Calculated properties

1. Zr5HfCN5 (P3m1), -1.5% uniaxial strain along [1-100]: PET-OMat-S (machine-learned potential) energy relative to the unstrained cell 2.748 meV/atom, uniaxial stress, positive in tension -4.842 GPa
2. artroeite (H₂PbAlO₂F₃), +2.4% biaxial strain in the (001) plane: PBE energy relative to the unstrained cell 3.027 meV/atom, mean in-plane stress, positive in tension 1.716 GPa
3. willemite-II Si₃N₄, -0.5% biaxial strain in the (001) plane: r2SCAN mean electronic relative permittivity 4.380 [experiment: unstrained Si3N4 (phase not stated): electronic permittivity 4]
4. Nb₂W₂Mo (No. 8), -1.5% biaxial strain in the (001) plane: PBEsol density of states within about 0.2 eV of the Fermi level 0.506 states/eV per atom, energy relative to the unstrained cell 8.207 meV/atom, mean in-plane stress, positive in tension -5.119 GPa
5. GeSiO₄ (No. 150), -1% uniaxial strain along [0001]: rigid-ion Morse (force field) volume 18.1 Å³ per atom
6. CsI (No. 225), +2% biaxial strain in the (111) plane: GW (G₀W₀@PBE) calculated smallest direct gap 5.923 eV [experiment: unstrained CsI (B2 (CsCl-type), Pm-3m): band gap 6.3 eV]
7. NaVS₂ (No. 160): PBE net magnetic moment 0.50 μB per atom
8. CdZnSSe (P3m1): PET-OMAD-S (machine-learned potential) (remark: without LO-TO splitting) highest zone-center phonon frequency 326 cm⁻¹
9. Ti₄C₃N (No. 221): GFN1-xTB (tight binding) bulk modulus 266 GPa
10. Fe₄STe₃ (No. 38): r2SCAN (remark: doubtful: it includes the strain energy of another functional's geometry) formation energy -0.08 eV per atom
11. Mn (No. 69), at 15 GPa: PET-OMat-S (machine-learned potential) volume 10.3 Å³ per atom [experiment: Mn (I-43m) at ambient pressure: volume 12.20 Å³/atom (diffraction)]
12. TlGaSSe (No. 187): r²SCAN+D3(BJ) (remark: doubtful: the gap is so narrow that the bands may be inverted) mean electron effective mass 0.08 electron masses
13. NbWTi₂O₈ (No. 6): PET-OMat-S (machine-learned potential) lowest optical phonon at the zone centre (negative if imaginary) -198.4 cm⁻¹
14. Ga₂AlAs₃ (No. 156): PET-MAD-S 1.6+D3(BJ) (machine-learned potential) formation energy -0.49 eV per atom
15. W4S5Se3 (Cm), Cm order with 55% unlike pairs: GFN1-xTB (tight binding) volume 17.6 Å³ per atom
16. LaGa₂ (No. 191): AM05 density of states within about 0.2 eV of the Fermi level 0.552 states/eV per atom, mean Fermi velocity 4.689 10⁵ m/s
17. Hf2TiWSi8 (C222): PBE volume 15.0 Å³ per atom
18. Cu₂CoSnS₄ (No. 42), +3% uniaxial strain along [001], other dimensions held: PBE+U net magnetic moment 0.00 μB per atom
19. 27R-SiC, +1% biaxial strain in the (0001) plane: PBEsol hole mass (harmonic mean over directions) 0.617 m_e, energy relative to the unstrained cell 3.724 meV/atom, mean in-plane stress, positive in tension 5.733 GPa [experiment: unstrained SiC (6H, P63mc): hole mass 1 m_e (single overall value)]
20. V₃InN₄ (No. 221): PBEsol (remark: not the ground state) density 6.929 g/cm³, mean distance to the nearest neighbour 2.132 Å, lattice constant a 4.265 Å, mean distance from the V site to its 6 nearest neighbours 2.132 Å
21. MgNi4O5 (P4/mmm): PBE+U formation energy -1.59 eV per atom
22. Hf₂ZrSiS₈ (No. 8): MACE-MPA-0 (machine-learned potential) lowest optical phonon at the zone centre (negative if imaginary) 24.04 cm⁻¹
23. MgCdGa (No. 119), on the lattice of MgCdSi: PBE density of states within about 0.2 eV of the Fermi level 0.419 states/eV per atom, mean Fermi velocity 11.20 10⁵ m/s
24. Ti3ZrO8 (Pmm2): HSEsol calculated smallest direct gap 4.554 eV
25. In₄Al₂As₃Sb₃ (No. 156), -1.6% uniaxial strain along [11-20]: PBEsol energy relative to the unstrained cell 1.389 meV/atom, uniaxial stress, positive in tension -1.042 GPa
26. TaAlF5 (Immm): PBE+D3(BJ) density of states within about 0.2 eV of the Fermi level 0.987 states/eV per atom
27. Cd₂SeTe (No. 123), at 1.5 GPa: PBEsol elastic Debye temperature 226.1 K
28. FeNbS₂Se₂ (No. 187): HSE06 net magnetic moment 0.46 μB per atom
29. orthorhombic CaH₂: PET-MAD-S 1.6 (machine-learned potential) volume 11.8 Å³ per atom [experiment: volume 12.25 Å³/atom (150 K, diffraction)]
30. MgPbZnS₃ (No. 156): PET-MAD-S 1.6 (machine-learned potential) (remark: without LO-TO splitting) highest zone-center phonon frequency 314 cm⁻¹
31. Ag₂CuIn₃Sn₂ (No. 6): PBE+D3 (remark: doubtful: it includes the strain energy of another functional's geometry) formation energy 0.02 eV per atom
32. cubic VC, -0.8% biaxial strain in the (001) plane: PBEsol volume 8.7 Å³ per atom [experiment: unstrained VC (Fm-3m): volume 9.14 Å³/atom (diffraction)]